GaAlN2 (space group P3m1), neutral N-on-Al antisite, 36-atom cell; DFT-PBEsol (remark: doubtful); theoretical E$_{LUMO}$ − E$_{HOMO}$ 1.060 eV
rhombohedral GaAlSb$_{2}$ (space group R3m), +2.4% biaxial strain in the (0001) plane ({111} of the parent cubic lattice); DFT-PBEsol; theoretical E$_{LUMO}$ − E$_{HOMO}$ 0.000 eV
WMo3SeTe7 (space group P3m1), neutral W-on-Te antisite (site 5 of 7), 36-atom cell; rVV10; theoretical E$_{LUMO}$ − E$_{HOMO}$ 0.000 eV
rhombohedral Sc$_{2}$YAl$_{2}$N$_{5}$ (space group R-3m), C$_\text{N}$ (next to 3 Al and 3 Sc), x_C = 20%; AM05; theoretical E$_{LUMO}$ − E$_{HOMO}$ 0.000 eV
Sn2Ge3SiN8 (space group Cm), neutral Sn vacancy (4-fold site), 28-atom cell; DFT-PBEsol; theoretical E$_{LUMO}$ − E$_{HOMO}$ 0.019 eV
orthorhombic Li$_{2}$CuO$_{2}$ (space group Immm), Li$_\text{i}^{0}$, cell size N$_{atoms}$ = 25; hybrid DFT (HSE06); theoretical E$_{LUMO}$ − E$_{HOMO}$ 0.000 eV; net magnetic moment of the simulation cell (spin only) 4 μ_B; largest local magnetic moment (spin contribution) 0.611 μ_B
rhombohedral InGaN$_{2}$ (space group R3m), O$_\text{N}$ (next to 4 Ga), x_O = 25%; DFT-PBE; theoretical E$_{LUMO}$ − E$_{HOMO}$ 0.000 eV
zinc-blende GaAs (space group F-43m), neutral As interstitial, 32-atom cell; PW91 (remark: doubtful: the moment doesn't fit the electron count, so bands are partly filled on this k-mesh); theoretical E$_{LUMO}$ − E$_{HOMO}$ 0.000 eV
tetragonal SnSi$_{3}$ (space group P-4m2), Vac$_\text{Si}^{0}$ (next to 4 Si), cell size N$_{atoms}$ = 32; DFT-PBE; theoretical E$_{LUMO}$ − E$_{HOMO}$ 0.000 eV
RuAl2 (space group Fddd), neutral Al vacancy, 24-atom cell; DFT-PBEsol; theoretical E$_{LUMO}$ − E$_{HOMO}$ 0.000 eV
trigonal LiSbTe$_{2}$ (space group P-3m1), Sb$_\text{i}^{0}$, cell size N$_{atoms}$ = 36; DFT (r2SCAN); theoretical E$_{LUMO}$ − E$_{HOMO}$ 0.000 eV
InN (space group F-43m), neutral In vacancy, 32-atom cell; PBE+D3(BJ); theoretical E$_{LUMO}$ − E$_{HOMO}$ 0.000 eV
trigonal Ga$_{5}$AlN$_{3}$P$_{3}$ (space group P3m1), C$_\text{N}$ (next to 4 Ga), site fraction 1/12; WC; theoretical E$_{LUMO}$ − E$_{HOMO}$ 0.000 eV
cubic K$_{2}$BiNbO$_{6}$ (space group Fm-3m); DFT-PBE; theoretical E$_{LUMO}$ − E$_{HOMO}$ 0.487 eV
tetragonal Cu$_{4}$BN$_{2}$Cl (space group P4/mmm), Vac$_\text{N}^{0}$, cell size N$_{atoms}$ = 32; WC; theoretical E$_{LUMO}$ − E$_{HOMO}$ 0.000 eV
hexagonal Mo$_{2}$S$_{3}$Se (space group P-6m2), Nb$_\text{Mo}$ (site 1 of 3), site fraction 1/12; PBE+D3(BJ); theoretical E$_{LUMO}$ − E$_{HOMO}$ 0.000 eV; theoretical width of the largest electronic gap close to E$_{F}$ 0.241 eV [experiment: Mo2S3Se (alloy, P63/mmc): optical gap = 1.79 eV (1 layer, photoluminescence)]